In experiments on LiBO2 (P21/c), the volume is 9.26 Å³/atom (diffraction) and the formation enthalpy is -246.7 kcal/mol (298 K). LiBO2 in I-42d (compare: mixture) was studied in RPBE, where its volume in RPBE equals 7.53 Å³ per atom and its formation energy in RPBE equals -2.218 eV per atom.